At the DFT-PBEsol level, orthorhombic Na4Mg2Zn2SbAs3 in Fmm2 (remark: doubtful: the cell and its end members may not have kept one structure) shows an energy of mixing from Na2MgZnAs2 and Na2MgZnSb2 in the P-4m2 structure of 8.669 meV/atom. According to DFT (LDA), orthorhombic TaPdSi in Pnma (remark: doubtful: it includes the strain energy of another functional's geometry) has a formation energy of -0.67 eV/atom. According to DFT-PBEsol, HfMnIrRh in F-43m has a bulk modulus of 210 GPa. According to DFT (LDA), PdIn in Pm-3m (+1.6% uniaxial strain along [110]) (remark: without LO-TO splitting) has a highest zone-center phonon of 157 cm-1. According to MACE-MPA-0 (machine-learned potential), L21 NbCo2Al (+1.6% isotropic strain within the (001) plane) (remark: without LO-TO splitting) has a highest zone-center phonon of 340 cm-1. At the SCAN level, trigonal SbAuNiSn in P3m1 shows a volume of 19.4 Å³/atom. At the DFT-PBEsol level, rhombohedral ZrMn3CoCu in R3m shows a formation energy of -0.03 eV/atom. According to MACE-MPA-0 (machine-learned potential), rhombohedral MnFe2Zn4 in R-3m has a volume of 13.0 Å³/atom. At the DFT (r2SCAN) level, orthorhombic WGe5C6 in C222 (in the WSi5C6 lattice) (remark: without LO-TO splitting) shows a highest zone-center phonon of 873 cm-1. According to r2SCAN+D3(BJ), orthorhombic Ti6HfNb2In3 in Cmmm has a volume of 18.3 Å³/atom. According to vdW-DF2, Sc2Cu2C in R-3m (remark: doubtful: it includes the strain energy of another functional's geometry) has a formation energy of -0.32 eV/atom. At the DFT-PBEsol level, tetragonal bismuth oxyselenide (Bi2O2Se) in I4/mmm (remark: doubtful) shows a mean lattice thermal conductivity at 300 K of 2.684 W/(m K), a lattice thermal conductivity across the c axis at 300 K of 3.340 W/(m K), a lattice thermal conductivity along the c axis at 300 K of 1.373 W/(m K) and a mean lattice thermal conductivity at 300 K with a single isotope of each element of 2.705 W/(m K). When it is measured, the thermal conductivity is 1 W/(m K) (polycrystal, 295 K, measured total), the thermal conductivity is 1.74 W/(m K) (single crystal, in the basal plane, 300 K, frequency-domain thermoreflectance) and the thermal conductivity is 0.92 W/(m K) (single crystal, along c, 300 K, frequency-domain thermoreflectance). At the DFT (LDA) level, rhombohedral Sc2SiTe in R3m shows a density of states within about 0.2 eV of the Fermi level of 0.339 states/eV per atom and a mean Fermi velocity of 4.204 10⁵ m/s. According to MS-B86bl, tetragonal Y2PtNi in P4/mmm has a formation energy of -0.76 eV/atom. According to DFT (r2SCAN), rhombohedral Pb3SnO6 in R-3 ([11-20] axis strained by +2%, remaining dimensions unchanged) has a lowest optical phonon at the zone centre (negative if imaginary) of 62.01 cm⁻¹, a mean electronic relative permittivity of 6.620 and a long-wavelength refractive index (mean over directions) of 2.573. At the DFT-PBEsol level, tetragonal BSi2P in I-42d shows a shear modulus (Hill average) of 96.18 GPa, a Young's modulus (Hill average) of 229.1 GPa, an elastic constant C11 of 221.6 GPa, an elastic constant C12 of 75.56 GPa, an elastic constant C13 of 74.79 GPa and an elastic constant C33 of 219.5 GPa.